Computed values

We ran PBEsol+DMFT on NbRhSn (space group F-43m) and found that its largest lasting magnetic moment of any d shell in the paramagnetic regime is 0.044 μ_B and its max. d-shell μ_inst is 1.740 μ_B. We ran r²SCAN on Zn3CoN (space group #123) (-1% [001] uniaxial strain) and found that its net spin moment is 0.2 Bohr magnetons per atom. When beta-NaFeO2-type magnesium silicon nitride (ε_biax = +2.25% in the (100) plane) is calculated with r²SCAN (remark: without LO-TO splitting), the highest phonon wavenumber at q = 0 (without LO–TO splitting) is 931 cm-1. Experiment gives unstrained MgSiN2 (wurtzite-derived orthorhombic, Pna21) a highest zone-centre phonon of 1026 cm⁻¹ (powder, Raman). We ran vdW-DF3-opt1 on Mg3Hf3Ir3In2Ga (space group #44) (remark: doubtful) and found that its average electron effective mass is 1.01 mₑ.